Within HSE06 hybrid DFT, a 2D sheet of AuCl (in-plane εxx = εyy = -0.5%) is found to have a computed smallest direct gap of 3.423 eV.
Within HSE06@PBE, ordered Sn0.5Ge0.5N in Ima2 is found to have a computed smallest direct gap of 2.077 eV.
SnSi3O8 in Immm was studied in DFT (PBE), where its computed smallest direct gap equals 3.246 eV.
Within PBE0, Sb2S3 in Pnma (uniaxially strained by +1.5% along [010]) is found to have a computed smallest direct gap of 2.477 eV. As measured, unstrained Sb2S3 (Pnma) has a smallest direct gap of 1.72 eV (single crystal, direct, optical absorption).
Within PBE0@PBE, ordered Cd0.25Zn0.75S0.75Se0.25 in Cm (biaxially strained by +1.6% in the (001) plane) is found to have a computed smallest direct gap of 3.157 eV.
Li2N2S3O3 in C2 (-1% uniaxial strain along [100]) was studied in r2SCAN0+D4, where its computed smallest direct gap equals 2.662 eV.
YScAl2N4 in Pmm2 (-1.5% uniaxial strain along [100]) was studied in r2SCAN+rVV10, where its computed smallest direct gap equals 1.298 eV.
Within HSE06@PBE, GaAl3O6 in R3 (+1.5% biaxial strain in the (11-20) plane) is found to have a computed smallest direct gap of 6.406 eV. Measurements on GaAl3O6 (alloy, R-3c) find a band gap of 7.88 eV (film, XPS energy-loss onset).
La2ScAlO6 in P4/mmm (at 6 GPa) was studied in r2SCAN+rVV10, where its computed smallest direct gap equals 3.485 eV.
Within GW (G0W0@PBEsol), hexagonal GaP is found to have a computed smallest direct gap of 2.231 eV. Measurements on GaP (P63mc) find a band gap of 2.19 eV (nanostructure, film, 10 K, photoluminescence excitation).
Within r2SCAN meta-GGA, ZrGeSi2O8 in C2/m is found to have a computed smallest direct gap of 3.614 eV.
Within r2SCAN meta-GGA, LaScO3 in C2/m (-0.5% biaxial strain in the (100) plane) is found to have a computed smallest direct gap of 3.596 eV. Experiment gives unstrained LaScO3 (Pnma) a band gap of 6.0 eV (onset of optical conductivity).
rock-salt CsBr in Fm-3m was studied in GW (G0W0@PBE), where its computed smallest direct gap equals 6.661 eV. Experiment gives CsBr (Pm-3m) a band gap of 7.3 eV.
ordered Ge0.25Si0.75O2 in R3m was studied in optB86b-vdW, where its computed smallest direct gap equals 4.458 eV.
Within WC, ordered Hg0.5Zn0.5S0.5Se0.5 in Pmm2 (remark: doubtful: the gap is so narrow that the bands may be crossed or inverted) is found to have a computed smallest direct gap of 0.041 eV.
SiS2-type BeCl2 was studied in GW (G0W0@PBE), where its computed smallest direct gap equals 9.427 eV.
Within r2SCAN+D3(BJ), ordered ZnS0.2Se0.4Te0.4 in R3m is found to have a computed smallest direct gap of 0.913 eV.
Within PW91, rock-salt BaTe is found to have a computed smallest direct gap of 2.021 eV.
Within DFT (PBE), K6ZnSe4 in P63mc (biaxially strained by -1.5% in the (0001) plane) is found to have a computed smallest direct gap of 1.783 eV.
Within rev-vdW-DF2, Ge2BiAsTe5 in P3m1 (on the lattice of Ge2SbAsTe5) is found to have a computed smallest direct gap of 0.304 eV.
Within DFT (PBEsol), Ba2ZrPbO6 in Fm-3m (biaxially strained by +1.5% in the (111) plane) is found to have a computed smallest direct gap of 2.185 eV.
HfF2I2 in Cmmm (+1.6% uniaxial strain along [100], other dimensions held) was studied in HSE06@PBE, where its computed smallest direct gap equals 2.961 eV.
2H-AlP (uniaxially strained by +3% along [1-100]) was studied in GW (G0W0@PBE), where its computed smallest direct gap equals 2.908 eV. In the lab, unstrained AlP (F-43m) shows a smallest direct gap of 3.6 eV (298 K).
cubic RbGeI3 (at 2 GPa) was studied in r2SCAN meta-GGA, where its computed smallest direct gap equals 0.209 eV.
ordered Ga1.5Al0.5O3 in Cm ([100] axis strained by +3.6%, remaining dimensions unchanged) was studied in HSE06@PBE, where its computed smallest direct gap equals 4.215 eV. Experimentally, Ga1.5Al0.5O3 (alloy, monoclinic beta, C2/m) has a band gap of 5.15 eV (film, XPS energy loss onset).
Within optB88-vdW, Se in P3121 (+1% uniaxial strain along [0001]) is found to have a computed smallest direct gap of 0.450 eV. In experiments on unstrained Se (P3221), the smallest direct gap is 1.95 eV (at an unstated temperature).
Within LDA+SOC, GaS in R3m (keeping the GaSe lattice) is found to have a computed smallest direct gap of 0.646 eV. When unstrained GaS (hexagonal, P63/mmc) is measured, the smallest direct gap is 3.05 eV.
Within GW (G0W0@PBEsol), ordered AlP0.5As0.5 in P3m1 (at 1 GPa) is found to have a computed smallest direct gap of 2.572 eV.
CdTi2SnO6 in R3 was studied in HSEsol, where its computed smallest direct gap equals 2.839 eV.
A 2D sheet of ordered Hf0.8Zr0.2Se2 (in-plane εxx = εyy = +2.4%) was studied in DFT (PBEsol), where its computed smallest direct gap equals 0.685 eV.
Within DFT-LDA, TiSnS4 in P3m1 (at 1.5 GPa) (remark: doubtful: the gap is so narrow that the bands may be crossed or inverted) is found to have a computed smallest direct gap of 0.335 eV.
Within HSE06 hybrid DFT, CuTaS3 in Pnma (+0.5% biaxial strain in the (001) plane) is found to have a computed smallest direct gap of 1.116 eV. In experiments on CuTaS3 (Pnma), the optical gap is 1.0 eV (roughly, at an unstated temperature, by diffuse reflectance, on a powder).